Computed values

| Crystal | Space group | Case | Functional | Remark | Calculated band gap [eV] | measured |
|---|---|---|---|---|---|---|
| MoFe2B4 | Immm | (001) surface, 12.5 Å film | PBEsol | - | 0.00 | - |
| BaSi | Cmcm | (001) surface, 10.4 Å film | PBE | - | 0.00 | - |
| Cd2HgSeTe2 | No. 44 | - | PBEsol+D3(BJ) | - | 0.00 | - |
| Li2SnN2 | No. 164 | - | HSE06@PBE | - | 3.11 | - |
| Th2Al | - | film, in (101) orientation,, about 9 Å thick | r2SCAN | - | 0.00 | - |
| alpha-germanium(II) selenide | - | ultrathin sheet, 1 layer | optB86b-vdW | - | 1.13 | GeSe (Pnma): band gap = 1.26 eV (nanostructure, 4 layers, diffuse reflectance) |
| rock-salt YN | Fm-3m | - | PBEsol | doubtful: the gap is so narrow that the bands may be crossed or inverted | 0.07 | band gap = 1.5 eV |
| plumbous oxide | No. 31 | ultrathin sheet, 2 layers | HSE06@PBE | - | 2.93 | bulk PbO (tetragonal alpha-PbO, P4/nmm): band gap = 1.9 eV (optical measurement) |
| ordered AlAs0.5P0.5 | No. 115 | - | RPBE | - | 1.38 | - |
| InAlO3 | No. 146 | - | RPBE+D3 | - | 2.29 | - |
| corundum-type diindium trioxide (0001) | No. 167 | 9.8 Å film | PBE0@PBE | - | 3.39 | bulk In2O3 (corundum type, R-3c): band gap = 3.0 eV (approximate) |
| α-LiGaO2 | R-3m | - | LDA | - | 4.42 | LiGaO2 (Pna21): optical gap = 5.6 eV (at an unstated temperature, on a sample made by ion exchange) |
| InSb3S3Te3 | - | ultrathin sheet | HSE06@PBE | - | 1.06 | - |
| SrNi2Ge2 (100) | No. 139 | 4.2 Å film | PBE | - | 0.00 | bulk SrNi2Ge2 (ThCr2Si2 type, I4/mmm): band gap = 0 eV (a metal, no gap) |
| SrCu4As2 (10-10) | No. 166 | 4.9 Å film | PBE | - | 0.00 | - |
| Y2Si3N4O3 melilite (100) | - | 7.6 Å film | PBE0@PBE | - | 3.38 | - |